{"compound": "Zn3InCrO6", "space_group": "R3m", "method": "PBE+U", "highest spin magnetic moment among all atomic sites [μB]": 3.030}
{"compound": "MgBiSbSe4", "space_group": "C2/m", "system": "+2% uniaxial strain along [100], other dimensions held", "method": "PBEsol", "theoretical E_gap [eV]": 1.02}
{"compound": "Pb2TiSnO6", "space_group": "P4mm", "method": "PBEsol", "E_form [eV/atom]": -1.90}
{"compound": "ordered HgS0.5Te0.5", "space_group": "P-4m2", "system": "on the lattice of Cd2STe", "method": "PET-OMat-S (machine-learned potential)", "incompressibility [GPa]": 45}
{"compound": "In4Te2SeS", "space_group": "P3m1", "system": "+0.75% biaxial strain in the (0001) plane", "method": "vdW-DF-C09", "atomic volume [A^3/atom]": 31.8}
{"compound": "ScBN2", "space_group": "Cm", "system": "+2% biaxial strain in the (001) plane", "method": "PBE", "maximum first-shell bond length around boron [Å]": 1.706, "strain along the (001) plane normal [%]": -1.686}
{"compound": "trigonal Se", "space_group": "P3221", "system": "-0.5% biaxial strain in the (0001) plane", "method": "r2SCAN+D3(BJ)", "remark": "doubtful", "lattice parameter a [Å]": 4.295, "measured": "unstrained Se (γ, hexagonal, P3121): a = 4.36 Å"}
{"compound": "NbNi9Ga2", "space_group": "P4/mmm", "system": "-2% biaxial strain in the (001) plane", "method": "PET-OMat-S (machine-learned potential)", "atomic volume [A^3/atom]": 11.5}
{"compound": "BaMg2Bi2", "space_group": "P-3m1", "system": "+3% biaxial strain in the (0001) plane, other dimensions held", "method": "r2SCAN+rVV10", "energy difference ΔE with respect to the unstrained lattice [meV atom⁻¹]": 15.98, "⟨σ∥⟩ (tension positive) [GPa]": 2.348}
{"compound": "ZrTiNb4N6", "space_group": "C2", "system": "at 3 GPa", "method": "PBEsol", "mean density of states in a window of roughly ±0.4 eV centred on EF [states/eV per atom]": 0.399}
{"compound": "ordered Si0.5Ge0.5", "space_group": "R3m", "method": "PBE", "theoretical direct gap Eg,dir [eV]": 0.671}
{"compound": "SnMoSSe3", "space_group": "P3m1", "method": "PBE+D3(BJ)", "density [g cm⁻³]": 6.238, "mean nearest-neighbor separation [Å]": 2.602, "lattice parameter a [Å]": 3.450, "⟨d⟩ from the Sn site to its 6 NNs [Å]": 2.702}
{"compound": "Ba2YNbO6", "space_group": "Fm-3m", "system": "+1% biaxial strain in the (111) plane", "method": "HSE06@PBE", "theoretical E_gap [eV]": 4.80, "measured": "unstrained Ba2YNbO6 (Fm-3m): band gap = 3.8 eV (powder, diffuse reflectance)"}
{"compound": "cesium copper tribromide (CsCuBr3)", "space_group": "C222_1", "system": "-0.5% biaxial strain in the (010) plane", "method": "r2SCAN", "maximum first-shell bond length around copper [Å]": 2.523, "strain along the (010) plane normal [%]": 0.310}
{"compound": "GeSn5", "space_group": "P3m1", "system": "-4.5% uniaxial strain along [0001], other dimensions held", "method": "PBEsol", "theoretical E_gap [eV]": 0.00}
{"compound": "rock-salt lutetium monoselenide", "space_group": "Fm-3m", "method": "PET-OMat-S (machine-learned potential)", "C11 [GPa]": 201.0, "C12 [GPa]": 32.19, "C44 [GPa]": 0.22}